Calculated properties

We ran MACE-MPA-0 (machine-learned potential) on In3Ga2P2Sb3 in C2 and found that its lowest optical phonon at the zone centre (negative if imaginary) is 59.44 cm⁻¹. We ran r²SCAN on silver aluminium diselenide in R-3m (on the lattice of AgAlS2) and found that its lowest optical phonon at the zone centre (negative if imaginary) is -30.06 cm⁻¹, its mean electronic relative permittivity is 7.471 and its long-wavelength refractive index (mean over directions) is 2.733. When unstrained AgAlSe2 (chalcopyrite, I-42d) is measured, the refractive index is 2.47. When Lu2S3 in P21/m is calculated with r²SCAN, the volume is 24.4 Å³/atom. When Sc3GaN4 in Pmmm is calculated with GGA-PBEsol, the shear modulus (Hill average) is 142.2 GPa, the Young's modulus (Hill average) is 349.0 GPa, the Poisson's ratio (Hill average) is 0.227, the longitudinal speed of sound in a polycrystal is 8.953 km/s and the transverse speed of sound in a polycrystal is 5.319 km/s. We ran GGA-PBEsol on CsAgF2 in R-3m (remark: without LO-TO splitting) and found that its top optical phonon is 484 cm-1. When HfAuGa in F-43m is calculated with MS2, the energy of formation is -0.54 eV/atom. We ran r²SCAN on NbNiSi in Imma and found that its electron-phonon coupling constant λ is 0.243 and its electrons' mean free path at 300 K is 6.587 nm. When SrCdS2O8 in R-3 (on the lattice of SrMgS2O8) is calculated with r²SCAN+D4, the lowest optical phonon at the zone centre (negative if imaginary) is 98.16 cm⁻¹, the mean electronic relative permittivity is 2.907, the long-wavelength refractive index (mean over directions) is 1.705 and the birefringence (extraordinary less ordinary index) is -0.012. We ran HISS on Ti2MoC in C2/m (on the lattice of Ti2NbC) and found that its density of states within about 0.2 eV of the Fermi level is 0.785 states/eV per atom and its mean Fermi velocity is 3.349 10⁵ m/s. When Mg2Zn3S4Te in R3m is calculated with LDA, the volume is 21.9 Å³/atom. When RhNiCu2 in Pmm2 is calculated with optPBE-vdW, the energy of formation is 0.05 eV/atom. When CaMnSi2O6 in R-3 (-3% uniaxial strain along [11-20], other dimensions held) is calculated with HSE (remark: doubtful: two programs disagree under PBEsol), the energy relative to the unstrained cell is 6.975 meV/atom. When Bi2MoO6 in I-42m is calculated with HSE, the computed band gap is 3.95 eV. When Bi2MoO6 (orthorhombic Aurivillius, Pca21) is measured, the band gap is 2.54 eV (powder, UV-vis diffuse reflectance). When Tl4IrO4 in C2/m is calculated with r²SCAN, the net moment is 0.33 μB/atom. We ran SG4 on VSe4 in P4/mcc and found that its volume is 20.2 Å³/atom. When ZrSe2I2 in C2/m is calculated with optB88-vdW, the hole mass (harmonic mean over directions) is 1.496 m_e.